Calculated properties

Ca4TeSeF4 (Cmmm, orthorhombic), +2% biaxial strain in the (001) plane by PET-OMAD-S (machine-learned potential) (remark: without LO-TO splitting) -> highest phonon wavenumber at q = 0 (without LO–TO splitting) 365 cm^-1
wurtzite BeTe (P63mc), at 1 GPa by PET-OMat-S (machine-learned potential) (remark: without LO-TO splitting) -> highest phonon wavenumber at q = 0 (without LO–TO splitting) 512 cm^-1 [experimental value: BeTe (F-43m): highest zone-centre phonon = 461 cm⁻¹ (film, Raman scattering)]
Ti2NbSn (Cmcm, orthorhombic) by DFT-LDA -> density of states within about 0.2 eV of the Fermi energy 0.938 states/eV per atom
monoclinic gallium(III) sulfide, +2.4% biaxial strain in the (001) plane, other dimensions held by r²SCAN -> longest Ga bond length in the first coordination shell 2.355 Å
Nb4ZnGeC2 (P-6m2, hexagonal) by GGA-PBEsol -> c33 257.8 GPa, c44 127.8 GPa, ν_VRH 0.267, aggregate compressional wave velocity VP 6.423 km/s, isotropic aggregate VS 3.620 km/s, elastic-constant Debye temperature TD 495.5 K
RbMgSbCl6 (P312) by r²SCAN -> lowest optical phonon frequency at Γ (imaginary shown as negative) 27.72 cm^-1, mean electronic dielectric constant ε∞ 2.869, isotropically averaged refractive index n(λ → ∞) 1.694, Δn (ne − no) -0.151
h-magnesium oxide, -1.5% biaxial strain in the (11-20) plane by rigid-ion Morse (force field) -> average volume per atom 11.2 A^3/atom [experimental value: unstrained MgO (Fm-3m): volume = 9.31 Å³/atom (296 K, diffraction)]
PbCl2F (I4/mmm, tetragonal) by HSE -> average volume per atom 32.6 A^3/atom
InSbTe3 (R3m, rhombohedral), +1.5% shear strain between [1-100] and [0001] by r2SCAN+D4 -> E_strained − E_unstrained 0.095 meV atom⁻¹, σ_shear 0.064 GPa
Ta5V (P4/mmm, tetragonal), +3% uniaxial strain along [110] by HSE -> average volume per atom 17.5 A^3/atom
W3MoSe8 (P-6m2, hexagonal), +1.2% biaxial strain in the (0001) plane by r2SCAN+rVV10 -> lowest optical phonon frequency at Γ (imaginary shown as negative) 15.09 cm^-1
LaNiAl (P4/nmm, tetragonal) by HSE -> calculated band gap 0.00 eV [experimental value: LaNiAl (phase not stated): band gap = 0 eV (a metal, no gap)]